Simulation summary

Crystal; Space group; Case; measured; Theory; Remark; Result
ThReB4; Cmmm; -; -; DFT (r2SCAN); -; "ρ 11.46 g/cm^3; energy above the convex hull of competing phases -16 meV atom⁻¹; cohesive energy 6.96 eV per atom; D(E_F) 0.21 per eV per atom"
CsInO2; R-3m; -; -; r2SCANh; -; ΔH_f -1.6 eV per atom
Fe4Co5Ga; R-3m; -; -; DFT (r2SCAN); -; atomic volume 11 Å3/atom
FeBr3; P1; -; FeBr3 (R-3): ordered moment = 4.9 μB (single crystal, for Fe, 4.8 K, single-crystal neutron diffraction); DFT (PBE); -; "maximum local moment m_max 3.55 μB; net magnetization 0.18 T; energy change from FM to the most stable non-FM ordering -166 meV per magnetic atom"
BeFeF5; C2/c; -; -; r2SCAN+U; -; atomic volume 13 Å3/atom
Li2Sr2O3; I213; -; -; hybrid DFT (HSE06); -; atomic volume 16 Å3/atom
SmFeC2; Amm2; -; -; DFT (r2SCAN); 4f moments left out; magnetic moment per atom 0.0 Bohr magnetons per atom
potassium arsenite; Ibam; -; -; HSE06, on r2SCAN's cells; -; "volume deformation potential a_V of the HSE06 gap 1.82 eV; HSE06 gap pressure coefficient ∂E_g/∂p -78.9 meV per GPa"
Na3Pt13B2; P6/mmm; -; -; DFT (r2SCAN); -; magnetic moment per atom 0.0 Bohr magnetons per atom
tetragonal zinc orthotitanate; -; -; -; DFT (r2SCAN); -; r2SCAN electronic dielectric constant 4.86
TlAl3Te5; I2_12_12_1; -; -; r2SCAN+rVV10; -; atomic volume 33 Å3/atom
CdAl2GeN4; Pmn21; -; -; DFT (r2SCAN); -; atomic volume 12 Å3/atom
TiFeBeSi; F-43m; -; -; DFT (r2SCAN); -; "modulus of rigidity (G) 98.5 GPa; Young's modulus (Y) 255 GPa"
zinc tetrafluoroberyllate; P3_121; -; -; DFT (PBE); -; theoretical smallest valence-to-conduction band separation at the same k-point 5.61 eV
YAgTe2; R-3m; -; -; HSEsol; -; theoretical electronic band gap 1.4 eV
HfFeSi; Pnma; -; -; PBEsol+DMFT at 600 K with a fixed double counting; -; magnetic-ion contribution to the states at the poorer edge of the DMFT gap (0 if there is no gap or a wide band sets it) 0.0 %
NiBr2Cl2; P-3m1; start: HSE06; -; DFT (HSE06); -; HSE06 band gap before the G0W0 quasiparticle correction 0.99 eV
yttrium oxycyanamide; P-3m1; -; -; DFT (PBE); -; "ρ 4.19 g/cm^3; energy above the convex hull of competing phases -51 meV atom⁻¹; cohesive energy 6.89 eV per atom"
K2VAsO5; Pma2; -; -; DFT (r2SCAN); -; ΔH_f -2.1 eV per atom
NbRe; Pm-3m; -; -; DFT (PBE); -; atomic volume 16 Å3/atom
Rb3VO(CO3)(O2)2; Cm; -; -; r2SCAN+rVV10; -; ΔH_f -1.8 eV per atom
Li5O(O2)F; P3m1; -; -; r2SCANh; -; "theoretical smallest valence-to-conduction band separation at the same k-point 4.79 eV; ρ 2.15 g/cm^3; energy above the convex hull of competing phases 69 meV atom⁻¹"
PbTaO4; P-1; -; -; r2SCAN+rVV10; -; ΔH_f -2.3 eV per atom
Cs2Tl7F9; R3; -; -; DFT (r2SCAN); -; atomic volume 24 Å3/atom
CoRuAl2; Fm-3m; -; -; DFT (r2SCAN); -; incompressibility 209 GPa
Y2Ni3Ge3Si2; C2; -; -; DFT (r2SCAN); -; magnetic moment per atom 0.0 Bohr magnetons per atom
Pb3MnS4; P4/nmm; transition: Néel; -; r2SCAN fit to orders, mean field; -; mean-field Néel temperature T_N from energy mapping 1239 K
CeMo2Si2C; P4/mmm; -; -; DFT (r2SCAN); -; ΔH_f -0.5 eV per atom
NaCaPt2As2; Pmc2_1; -; -; DFT (r2SCAN); -; "ρ 7.99 g/cm^3; cohesive energy 4.22 eV per atom; D(E_F) 0.343 per eV per atom"
SnBr2; C2/m; -; -; DFT (r2SCAN); -; r2SCAN electronic dielectric constant 5.78
CaAuSb; P6_3/mmc; -; -; HSE06 with spin-orbit coupling; -; SOC-induced band gap narrowing (HSE06) 0.00 eV
pyrargyrite (silver thioantimonite); -; -; density = 5.85 g/cm³ (pyrargyrite, 298 K); DFT (PBEsol); -; ρ 6.03 g/cm^3